We ran DFT-LDA on AlAsIn2Sb2 (Imm2) (-4.5% biaxial strain in the (001) plane) and found that its lowest ω_opt(Γ) (< 0 if imaginary) is 30.93 cm^-1.
We ran WC on AgCs2F6Y (Fm-3m) (+4.5% biaxial strain in the (110) plane) (remark: doubtful) and found that its hole effective mass (harmonic mean over directions) is 2.148 m_0.
When CdO3Zn2 (Cm) (+2% uniaxial strain along [010]) is calculated with DFT (PBEsol) (remark: doubtful: the gap is so narrow that the bands may be crossed or inverted), the calculated minimum direct band gap is 0.138 eV.
We ran DFT (PBE) on L12 Cu3Pd (Pm-3m) and found that its DOS within ~0.2 eV of EF is 0.369 states/eV per atom, its shear modulus (VRH average) is 48.15 GPa, its Young's modulus E in the Hill approximation is 130.2 GPa, its elastic tensor component C11 is 184.9 GPa, its elastic tensor component C12 is 128.3 GPa and its elastic tensor component C44 is 68.74 GPa.
We ran r²SCAN+D3(BJ) on NbSSeTaTe2 (P3m1) (at 8 GPa) and found that its relative volume change is -12.02 %.
When AuCuO2Rb2 (C2/m) is calculated with DFT (PBEsol), the average volume per atom is 25.1 Å³ per atom.
When Al3Ni4Zn (P4/mmm) is calculated with DFT (PBE), the DOS within ~0.2 eV of EF is 0.475 states/eV per atom.
When Al7PAs6 (R3) is calculated with GFN1-xTB (tight binding), the K0 is 68 GPa.
We ran DFT (PBEsol) on Ni3Rb2S4 (Fmmm) (-2.25% uniaxial strain along [010]) (remark: doubtful) and found that its lattice parameter c is 13.68 Å. Experiment gives Ni3Rb2S4 (Fmmm) a = 9.926, b = 13.649, c = 5.875 Å (powder X-ray diffraction, on the paper's own axes).
When NiPtSi (P6_3/mmc) is calculated with DFT (PBEsol), the average volume per atom is 12.4 Å³ per atom.
When Au3EuSi (P4/nmm) is calculated with PBE+U, the total magnetic moment per atom is 0.00 μ_B/atom.
When V4WCN4 (P3m1) is calculated with DFT-LDA, the DOS within ~0.2 eV of EF is 0.300 states/eV per atom.
When GaInS3 (R-3) is calculated with BLYP, the average volume per atom is 22.7 Å³ per atom.
We ran DFT (PBE) on MgSnSiO5 (Amm2) (+2.4% uniaxial strain along [001]) and found that its strain-induced change in total energy is 3.787 meV atom⁻¹ and its axial stress under uniaxial loading (tensile positive) is 4.326 GPa.
When pyrite-type palladium diselenide (+3% biaxial strain in the (010) plane, other dimensions held) is calculated with rev-vdW-DF2, the DOS within ~0.4 eV of EF is 0.608 states/eV per atom, the strain-induced change in total energy is 19.41 meV atom⁻¹ and the ⟨σ∥⟩ (tension positive) is 4.786 GPa.
We ran DFT (PBE) on ordered CoGe0.5Si0.5 (P4/mmm) (at 8 GPa) and found that its average volume per atom is 11.3 Å³ per atom.
We ran DFT (PBEsol) on ordered Ga0.5Al0.5P (R3m) (+1.2% biaxial strain in the (0001) plane) and found that its unit-cell parameter a is 3.903 Å, its lattice parameter c is 18.78 Å, its crystallographic density Dx is 3.189 g/cm3, its average nearest-neighbor distance is 2.365 Å, its shortest Ga nearest-neighbour distance is 2.363 Å and its maximum first-shell bond length around gallium is 2.381 Å.
When Y3TaO7 (Cmme) is calculated with DFT (PBEsol), the relative energy E_rel (reference: C2221 structure) is 236.1 meV atom⁻¹.
When As2BGa (R3m) is calculated with DFT-LDA, the average volume per atom is 17.9 Å³ per atom.
When Ga3ScAl2N6 (P31m) is calculated with PET-OMat-S (machine-learned potential), the ΔHf is -1.01 eV/atom.
When Co3VPO8 (C2/m) is calculated with r2SCAN meta-GGA, the largest local spin magnetic moment μ_spin is 2.700 μB.
When CdTe (cadmium(II) telluride) is calculated with DFT-LDA, the shear modulus (VRH average) is 15.82 GPa, the Young's modulus E in the Hill approximation is 42.69 GPa, the elastic tensor component C11 is 59.78 GPa, the elastic tensor component C12 is 40.78 GPa and the elastic tensor component C44 is 22.27 GPa. Measurements on CdTe (F-43m) find a shear modulus of 14.2 GPa, a Young's modulus of 37 GPa (zincblende), a C11 of 53.5 GPa (cubic), a C12 of 36.9 GPa (300 K) and a C44 of 19.6 GPa (zinc blende).
We ran DFT-LDA on SnGe3S4 (C2/m) and found that its calculated band gap is 0.00 eV. In the lab, Ge0.75Sn0.25S (Pnma) shows a band gap of 1.4 eV (nanostructure, diffuse reflectance).
We ran GFN1-xTB (tight binding) on AlAs2In6P5 (R3m) (+3% biaxial strain in the (0001) plane) and found that its average volume per atom is 26.8 Å³ per atom.
When Co2NiS2Sn2 (C2/m) (+2% uniaxial strain along [001]) is calculated with MACE-MPA-0 (machine-learned potential), the strain-induced change in total energy is 2.538 meV atom⁻¹ and the axial stress under uniaxial loading (tensile positive) is 2.535 GPa.
We ran PET-MAD-S 1.6 (machine-learned potential) on orthorhombic NiSiTi (Pnma) (-1.5% biaxial strain in the (100) plane) and found that its average volume per atom is 12.8 Å³ per atom. Experiment gives unstrained NiSiTi (Pnma) a volume of 13.19 Å³/atom (diffraction).
When Cl3CsCu2 (Cmcm) is calculated with rev-vdW-DF2, the ΔHf is -1.09 eV/atom.
When Ni3Pd4 (R-3m) (+3% biaxial strain in the (0001) plane, other dimensions held) is calculated with MACE-MPA-0 (machine-learned potential), the strain-induced change in total energy is 26.40 meV atom⁻¹ and the ⟨σ∥⟩ (tension positive) is 9.292 GPa.
We ran GW (G0W0 from PBE) on ZnSiN2 (P3m1) (-1% uniaxial strain along [0001]) and found that its calculated minimum direct band gap is 1.776 eV.
When alpha-molybdenum diboride is calculated with DFT (PBE), the ab-plane ρ × λ is 5.565 10⁻¹⁶ Ω m² and the product of resistivity and electron mean free path along the c direction is 4.745 10⁻¹⁶ Ω m².
We ran DFT (PBE) on ZrN (zirconium(III) nitride) (P6_3/mmc) (+1.5% biaxial strain in the (10-10) plane) and found that its lowest ω_opt(Γ) (< 0 if imaginary) is 156.8 cm^-1.
We ran PBE+D3 on NaTl (sodium thallide) (I4_1/amd) and found that its DOS within ~0.4 eV of EF is 0.396 states/eV per atom.